Computed values

| Compound | Symmetry | Case | Method | Remark | Result | expt. |
|---|---|---|---|---|---|---|
| Mn2GeIn | P4/mmm | - | DFT-PBEsol | without LO-TO splitting | highest phonon wavenumber at q = 0 (without LO–TO splitting) 232 cm^-1 | - |
| HgWF6 | R-3 | - | DFT-PBEsol | - | calculated minimum vertical band gap 1.437 eV | - |
| Li10Zn4O9 | P42/nmc | +0.5% biaxial strain in the (001) plane | DFT-PBEsol | - | calculated minimum vertical band gap 2.371 eV | - |
| Lu6O3N2 | No. 12 | (100)-plane biaxial strain: -1.5% | DFT-r2SCAN | doubtful | strain energy per atom 6.503 meV/atom | - |
| Nb2Ga | No. 139 | - | DFT-r2SCAN | - | formation enthalpy -0.24 eV per atom | - |
| C28H20N2O4 | No. 15 | at 1.5 gigapascals | r²SCAN+D3(BJ) | without LO-TO splitting | highest phonon wavenumber at q = 0 (without LO–TO splitting) 3278 cm^-1 | - |
| CoPt7 | No. 225 | (001)-plane biaxial strain: -1% | SevenNet-0 (machine-learned potential) | - | mean atomic volume 15.2 Å³ per atom | - |
| Pt2Ge3 | No. 194 | - | DFT-HSE06 | - | calculated bandgap 0.00 eV | - |
| CeRu2As2 | I4/mmm | +1% biaxial strain in the (001) plane | DFT-PBEsol | - | a-axis lattice constant 4.184 angstrom; c-axis length 10.11 angstrom; density 9.234 g/cc; avg. NN distance r_NN 2.590 angstrom; minimum first-shell distance around Ru 2.430 angstrom; maximum distance from Ru to its first-shell neighbors 2.430 angstrom | unstrained CeRu2As2 (I4/mmm): a = 4.17, c = 10.387 Å (300 K, powder XRD) |
| P2S3 (diphosphorus trisulfide) | No. 62 | - | PET-OMAD-S+D3(BJ) (machine-learned potential) | - | incompressibility 30 GPa | - |
| Ni5Sn | R32 | spins ferromagnetic | HISS | - | density of states within about 0.4 eV of the Fermi energy 0.302 states/eV per atom; spin polarization ratio near the Fermi energy -12.96 %; maximum site-projected spin moment 0.983 Bohr magnetons | - |
| BaSr2CaS4 | No. 65 | (001)-plane biaxial strain: -3% | DFT-r2SCAN | doubtful | electron effective mass m* 0.42 m₀ | - |
| PdTl2Br4Cl2 | No. 139 | - | PET-OMAD-S (machine-learned potential) | - | formation enthalpy -0.69 eV per atom | - |
| Ca2CoNi3 | C2/m | +3.6% uniaxial strain along [010], other dimensions held | PBEsol+DMFT | - | largest persistent d-electron local moment in the paramagnet 0.746 Bohr magnetons; max. instantaneous d moment 1.484 Bohr magnetons; quasiparticle mass enhancement 2.018 | - |
| NbNiSi3 | No. 65 | - | HISS | - | calculated bandgap 0.00 eV | - |
| La2Fe2CoPtB4 | No. 21 | under uniaxial strain of -1.5% in the [001] direction | DFT-r2SCAN | - | mean atomic volume 14.0 Å³ per atom | - |
| ScHf3C2Te2 | No. 187 | - | PET-MAD-S 1.6 (machine-learned potential) | - | incompressibility 129 GPa | - |
| Sr6TeS4Se | No. 12 | at 2 gigapascals | SCAN+rVV10 | - | calculated bandgap 2.37 eV | - |
| Y2Re2CSi2 | C2/m | - | PET-OMat-S (machine-learned potential) | - | mean atomic volume 17.2 Å³ per atom | - |
| ScBN2 | Pmma | - | r²SCAN+rVV10 | - | density 3.473 g/cc; avg. NN distance r_NN 1.610 angstrom; a-axis lattice constant 4.853 angstrom; lattice constant b 2.842 angstrom; c-axis length 5.808 angstrom; mean distance between the scandium site and the 3 closest atoms 2.044 angstrom | - |
| AuBiO2 | No. 12 | - | SevenNet-l3i5 (machine-learned potential) | - | shear modulus (VRH average) 14.37 GPa; modulus of elasticity (Hill average) 38.64 GPa; Poisson's ratio from the Hill-averaged bulk and shear moduli 0.344; isotropic aggregate V_P 2.503 km s⁻¹; v_t (polycrystal) 1.220 km s⁻¹; Debye temperature Θ_D from the average sound velocity 153.4 K | - |
| Ta7Co | No. 229 | - | PET-OMat-S (machine-learned potential) | - | lowest zone-centre optic mode frequency (negative when imaginary) 61.08 cm^-1 | - |
| alpha-UCdO4 | - | - | DD-RSH-CAM | - | calculated bandgap 4.53 eV | - |
| rocksalt sodium fluoride | - | (001)-plane biaxial strain: +1.6% | GW (G0W0 from LDA) | - | calculated minimum vertical band gap 10.94 eV | unstrained NaF (Fm-3m): band gap 12.0 eV (298 K, approximate value) |
| ZrSn2S6 | No. 162 | - | vdW-DF2 | - | lowest zone-centre optic mode frequency (negative when imaginary) -56.27 cm^-1 | - |
| Li2SiF6 (lithium silicofluoride) | No. 150 | - | DFT-HSE06 | - | electron effective mass m* 0.65 m₀ | - |
| Zn4SnS5 | No. 166 | - | vdW-DF-C09 | - | density of states within about 0.2 eV of the Fermi energy 0.112 states/eV per atom | - |
| PbMoF6 | No. 149 | - | LAK | - | maximum site-projected spin moment 1.703 Bohr magnetons | - |
| V2CrMo3Mn6 | I4mm | at 6 GPa | DFT-r2SCAN | - | mean atomic volume 12.0 Å³ per atom | - |
| Mn2IrZn2PtAl2 | No. 115 | - | SevenNet-0 (machine-learned potential) | doubtful: it relaxed to a cell whose proportions differ from the given one's by over 8% | lowest zone-centre optic mode frequency (negative when imaginary) -66.99 cm^-1 | - |
| BaCuTe2 | P4/nmm | -0.5% biaxial strain in the (001) plane | DFT-HSE06 | - | density of states within about 0.2 eV of the Fermi energy 0.156 states/eV per atom | - |
| C8H6Se2 | P21/c | - | r²SCAN+D4 | - | hole conductivity effective mass (directional harmonic mean) 2.387 m₀ | - |